Within MACE-MPA-0 (machine-learned potential), a neutral vacant strontium site in tetragonal strontium titanate (pure-element reservoirs, 40-atom supercell) is found to have a defect formation energy of 7.70 eV. Within DFT (PBEsol), Mg substituting for Al (site 2 of 2) in GaAlAs2 (P3m1) (1 in 8) is found to have a substitutional energy of 0.73 eV. Within DFT (PBEsol), arsenic on the silicon site (next to 6 Ni and 3 Pt) in Ni1 Pt1 Si1 (No. 157) (on 1 of 9 sublattice sites) is found to have a substitutional energy of 1.19 eV. The neutral nitrogen interstitial in Li3 O16 Ti8 (No. 115) (pure-element reservoirs, 27-atom supercell) was studied in DFT (PBE) (remark: doubtful: it includes the strain energy of another functional's geometry), where its defect formation energy equals 2.85 eV. Within HSE06 hybrid DFT, silver on the zinc site (site 2 of 5) in Cd1 O6 Zn5 (No. 156) (on 1 of 20 sublattice sites) is found to have a calculated largest Eg near the Fermi energy of 1.231 eV, a calculated HOMO-LUMO gap of 0.000 eV and a highest spin magnetic moment among all atomic sites of 0.268 μB. Within HSE06 hybrid DFT, a freestanding sheet of rhombohedral antimony selenide (layer count 3) is found to have an E_vac − E_VBM of 5.22 eV. When Sb2Se3 (orthorhombic, Pbnm setting, Pnma) is measured, the ionisation energy is 5.13 eV ((100) face, XPS valence band edge and secondary electron cut-off). Within DFT (PBE), ordered Ge0.3Si0.7 (No. 1) is found to have a lattice parameter along the a axis of 3.931 Å, a cell parameter along the b axis of 5.550 Å and a length of lattice vector c of 10.39 Å. Within r2SCAN+D3(BJ), ordered Sn0.5Ge0.5S2 (No. 10) is found to have a calculated minimum direct energy gap of 1.307 eV.